Simulation summary

Measurements on TaSi2 (P6222) find a Debye temperature of 465 K (calorimetric, low-temperature specific heat).
Q: What does r2SCAN give for C40 tantalum disilicide (#180) (remark: metallic, and in good metals electrons carry most of the heat)?
A: The electronic thermal conductivity by Wiedemann Franz at 300 K is 25 W/(m K), the bulk over shear modulus is 1.25, the longitudinal sound speed is 6.67 km/s, the transverse sound speed is 4.14 km/s, the mean sound speed is 4.57 km/s, the Debye temperature is 559 K and the minimum lattice thermal conductivity is 1.4 W/(m K).

Task: estimate the r2SCAN result for ScPt₆Al (#123) (remark: metallic, and in good metals electrons carry most of the heat).
Answer: electronic thermal conductivity by Wiedemann Franz at 300 K 33 W/(m K), bulk over shear modulus 2.52, longitudinal sound speed 4.58 km/s, transverse sound speed 2.33 km/s, mean sound speed 2.61 km/s, Debye temperature 314 K and minimum lattice thermal conductivity 0.84 W/(m K)

Experiment gives YCo2Ge2 (I4/mmm) a Debye temperature of 400 K (single crystal, calorimetric, relaxation calorimetry).
Task: estimate the r2SCAN result for YCo₂Ge₂ (#139) (remark: metallic, and in good metals electrons carry most of the heat).
Answer: electronic thermal conductivity by Wiedemann Franz at 300 K 48 W/(m K), bulk over shear modulus 1.67, longitudinal sound speed 5.47 km/s, transverse sound speed 3.16 km/s, mean sound speed 3.50 km/s, Debye temperature 416 K and minimum lattice thermal conductivity 1.0 W/(m K)

Task: estimate the r2SCAN result for Ag₂AuSn (#119) (remark: metallic, and in good metals electrons carry most of the heat).
Answer: electronic thermal conductivity by Wiedemann Franz at 300 K 63 W/(m K), bulk over shear modulus 4.86, longitudinal sound speed 3.21 km/s, transverse sound speed 1.29 km/s, mean sound speed 1.46 km/s, Debye temperature 163 K and minimum lattice thermal conductivity 0.45 W/(m K)

Task: estimate the r2SCAN result for Y₅GaSe₄ (#87) (remark: metallic, and in good metals electrons carry most of the heat).
Answer: electronic thermal conductivity by Wiedemann Franz at 300 K 26 W/(m K), bulk over shear modulus 1.58, longitudinal sound speed 4.96 km/s, transverse sound speed 2.91 km/s, mean sound speed 3.22 km/s, Debye temperature 331 K and minimum lattice thermal conductivity 0.71 W/(m K)

Task: estimate the r2SCAN result for Au2InSb (P-6m2) (remark: metallic, and in good metals electrons carry most of the heat).
Answer: electronic thermal conductivity by Wiedemann Franz at 300 K 45 W/(m K), bulk over shear modulus 3.79, longitudinal sound speed 3.26 km/s, transverse sound speed 1.44 km/s, mean sound speed 1.63 km/s, Debye temperature 171 K and minimum lattice thermal conductivity 0.42 W/(m K)

Task: estimate the r2SCAN result for Zr₂Al (#140) (remark: metallic, and in good metals electrons carry most of the heat).
Answer: electronic thermal conductivity by Wiedemann Franz at 300 K 17 W/(m K), bulk over shear modulus 2.20, longitudinal sound speed 5.51 km/s, transverse sound speed 2.93 km/s, mean sound speed 3.28 km/s, Debye temperature 354 K and minimum lattice thermal conductivity 0.83 W/(m K)

Q: What does r2SCAN give for ThAu₂ (#191) (remark: metallic, and in good metals electrons carry most of the heat)?
A: The electronic thermal conductivity by Wiedemann Franz at 300 K is 34 W/(m K), the bulk over shear modulus is 3.29, the longitudinal sound speed is 3.28 km/s, the transverse sound speed is 1.52 km/s, the mean sound speed is 1.72 km/s, the Debye temperature is 180 K and the minimum lattice thermal conductivity is 0.44 W/(m K).

Measurements on LaCu2Si2 (I4/mmm) find a Debye temperature of 410 K (polycrystal, calorimetric, low-temperature specific heat by thermal relaxation).
Q: What does r2SCAN give for LaCu₂Si₂ (#139) (remark: metallic, and in good metals electrons carry most of the heat)?
A: The electronic thermal conductivity by Wiedemann Franz at 300 K is 57 W/(m K), the bulk over shear modulus is 1.56, the longitudinal sound speed is 5.78 km/s, the transverse sound speed is 3.40 km/s, the mean sound speed is 3.77 km/s, the Debye temperature is 436 K and the minimum lattice thermal conductivity is 1.1 W/(m K).

Q: What does r2SCAN give for Pt₃Cd (#65) (remark: metallic, and in good metals electrons carry most of the heat)?
A: The electronic thermal conductivity by Wiedemann Franz at 300 K is 90 W/(m K), the bulk over shear modulus is 3.30, the longitudinal sound speed is 4.09 km/s, the transverse sound speed is 1.90 km/s, the mean sound speed is 2.14 km/s, the Debye temperature is 253 K and the minimum lattice thermal conductivity is 0.69 W/(m K).

Task: estimate the r2SCAN result for YRh₂Sn (#139) (remark: metallic, and in good metals electrons carry most of the heat).
Answer: electronic thermal conductivity by Wiedemann Franz at 300 K 43 W/(m K), bulk over shear modulus 2.52, longitudinal sound speed 4.89 km/s, transverse sound speed 2.49 km/s, mean sound speed 2.79 km/s, Debye temperature 317 K and minimum lattice thermal conductivity 0.80 W/(m K)

Task: estimate the r2SCAN result for Ni4RuAl5 (P4/mmm) (remark: metallic, and in good metals electrons carry most of the heat).
Answer: electronic thermal conductivity by Wiedemann Franz at 300 K 74 W/(m K), bulk over shear modulus 1.93, longitudinal sound speed 6.91 km/s, transverse sound speed 3.82 km/s, mean sound speed 4.26 km/s, Debye temperature 553 K and minimum lattice thermal conductivity 1.5 W/(m K)

Q: What does r2SCAN give for Au2SnSb (R-3m) (remark: metallic, and in good metals electrons carry most of the heat)?
A: The electronic thermal conductivity by Wiedemann Franz at 300 K (PBEsol) is 63 W/(m K), the bulk over shear modulus is 4.64, the longitudinal sound speed is 3.13 km/s, the transverse sound speed is 1.28 km/s, the mean sound speed is 1.45 km/s, the Debye temperature is 152 K and the minimum lattice thermal conductivity is 0.39 W/(m K).

Q: What does r2SCAN give for La₃N₂S (#164) (remark: metallic, and in good metals electrons carry most of the heat)?
A: The electronic thermal conductivity by Wiedemann Franz at 300 K is 20 W/(m K), the bulk over shear modulus is 1.92, the longitudinal sound speed is 5.42 km/s, the transverse sound speed is 3.01 km/s, the mean sound speed is 3.35 km/s, the Debye temperature is 363 K and the minimum lattice thermal conductivity is 0.84 W/(m K).

Q: What does r2SCAN give for GdSn2 (Cmcm) (remark: metallic, and in good metals electrons carry most of the heat)?
A: The electronic thermal conductivity by Wiedemann Franz at 300 K (PBEsol) is 26 W/(m K), the bulk over shear modulus is 1.51, the longitudinal sound speed is 3.75 km/s, the transverse sound speed is 2.22 km/s, the mean sound speed is 2.46 km/s, the Debye temperature is 245 K and the minimum lattice thermal conductivity is 0.51 W/(m K).

Q: What does r2SCAN give for scandium monoselenide (ScSe) (#194) (remark: metallic, and in good metals electrons carry most of the heat)?
A: The electronic thermal conductivity by Wiedemann Franz at 300 K is 11 W/(m K), the bulk over shear modulus is 1.82, the longitudinal sound speed is 5.54 km/s, the transverse sound speed is 3.12 km/s, the mean sound speed is 3.47 km/s, the Debye temperature is 378 K and the minimum lattice thermal conductivity is 0.88 W/(m K).

Task: estimate the r2SCAN result for Y3MgN (Pmmm) (remark: metallic, and in good metals electrons carry most of the heat).
Answer: electronic thermal conductivity by Wiedemann Franz at 300 K (PBEsol) 19 W/(m K), bulk over shear modulus 1.58, longitudinal sound speed 5.13 km/s, transverse sound speed 3.01 km/s, mean sound speed 3.33 km/s, Debye temperature 346 K and minimum lattice thermal conductivity 0.75 W/(m K)

Q: What does r2SCAN give for La4Rh7Bi6 (Im-3m) (remark: metallic, and in good metals electrons carry most of the heat)?
A: The electronic thermal conductivity by Wiedemann Franz at 300 K is 6.9 W/(m K), the bulk over shear modulus is 2.49, the longitudinal sound speed is 3.82 km/s, the transverse sound speed is 1.95 km/s, the mean sound speed is 2.19 km/s, the Debye temperature is 230 K and the minimum lattice thermal conductivity is 0.54 W/(m K).

Task: estimate the r2SCAN result for Sc3IrGaAl2Ge2 (Amm2) (remark: metallic, and in good metals electrons carry most of the heat).
Answer: electronic thermal conductivity by Wiedemann Franz at 300 K 17 W/(m K), bulk over shear modulus 1.42, longitudinal sound speed 5.93 km/s, transverse sound speed 3.58 km/s, mean sound speed 3.95 km/s, Debye temperature 454 K and minimum lattice thermal conductivity 1.1 W/(m K)

Q: What does r2SCAN give for Mg₂In (#59) (remark: metallic, and in good metals electrons carry most of the heat)?
A: The electronic thermal conductivity by Wiedemann Franz at 300 K (PBEsol) is 80 W/(m K), the bulk over shear modulus is 2.33, the longitudinal sound speed is 4.25 km/s, the transverse sound speed is 2.22 km/s, the mean sound speed is 2.49 km/s, the Debye temperature is 261 K and the minimum lattice thermal conductivity is 0.60 W/(m K).

Q: What does r2SCAN give for HfTi₅N₅ (#12) (remark: metallic, and in good metals electrons carry most of the heat)?
A: The electronic thermal conductivity by Wiedemann Franz at 300 K is 17 W/(m K), the bulk over shear modulus is 1.74, the longitudinal sound speed is 8.00 km/s, the transverse sound speed is 4.56 km/s, the mean sound speed is 5.07 km/s, the Debye temperature is 683 K and the minimum lattice thermal conductivity is 2.0 W/(m K).

Q: What does r2SCAN give for CaPtZnAl₂ (#107) (remark: metallic, and in good metals electrons carry most of the heat)?
A: The electronic thermal conductivity by Wiedemann Franz at 300 K is 51 W/(m K), the bulk over shear modulus is 2.54, the longitudinal sound speed is 4.51 km/s, the transverse sound speed is 2.29 km/s, the mean sound speed is 2.57 km/s, the Debye temperature is 286 K and the minimum lattice thermal conductivity is 0.71 W/(m K).

Task: estimate the r2SCAN result for SrPdCuGe₂ (#119) (remark: metallic, and in good metals electrons carry most of the heat).
Answer: electronic thermal conductivity by Wiedemann Franz at 300 K 32 W/(m K), bulk over shear modulus 2.31, longitudinal sound speed 4.35 km/s, transverse sound speed 2.28 km/s, mean sound speed 2.55 km/s, Debye temperature 283 K and minimum lattice thermal conductivity 0.69 W/(m K)

Task: estimate the r2SCAN result for SrPtZn (#187) (remark: metallic, and in good metals electrons carry most of the heat).
Answer: electronic thermal conductivity by Wiedemann Franz at 300 K 65 W/(m K), bulk over shear modulus 2.68, longitudinal sound speed 3.46 km/s, transverse sound speed 1.73 km/s, mean sound speed 1.94 km/s, Debye temperature 201 K and minimum lattice thermal conductivity 0.47 W/(m K)